DFT results

compound; symmetry; system; functional; result; measured
TlPt₃; Pm-3m; -; HISS; V/N 16.4 Å3/atom; -
Ru2Ni; I4/mmm; -; PBEsol; bulk modulus 288 GPa; -
CsKH2S2; Pm; -2% biaxial strain in the (100) plane; r2SCAN; calculated lowest direct bandgap 3.580 eV; -
Sn₂ZnCdO₆; R3; -; LDA; hole eff. mass (directional harmonic avg.) 2.658 mₑ; -
Mn₃V₆TiHf₂; Immm; -; PBEsol; E_form -0.08 eV atom⁻¹; -
InNa₃P₂; Ibam; -; PBEsol; effective mass of electrons 0.11 mₑ; -
RuCo₃Mo₄W₂; Amm2; -; r2SCAN; "density 12.09 g cm⁻³; average nearest-neighbor distance ⟨dNN⟩ 2.605 angstrom; a 4.443 angstrom; b-axis length 4.444 angstrom; c 14.33 angstrom; average distance between Co and its 14 nearest neighbours 2.778 angstrom"; -
CrV₅; P4/mmm; -; HSE06; density of states N(E) averaged over approximately EF ± 0.2 eV 1.081 states/eV per atom; -
RhAsSe; P2₁3; ε_biax = +1.5% in the (111) plane; MN12-SX; calculated electronic band gap 1.70 eV; -
AlAuS₂; C2/c; ε_biax = -1.5% in the (001) plane; r2SCAN; "lowest Γ-point phonon frequency excluding acoustic modes (imaginary reported as negative) 55.33 1/cm; orientationally averaged electronic relative permittivity εr,∞ 7.701; mean long-wavelength refractive index 2.775"; -
β-tellurium trioxide; -; ε_biax = -1.5% in the (11-20) plane; r2SCAN; V/N 11.2 Å3/atom; unstrained TeO3 (R-3c): volume 11.35 Å³/atom (diffraction)
Li2Ga2SeS3; C2; -; HISS+SOC; bulk modulus 49 GPa; -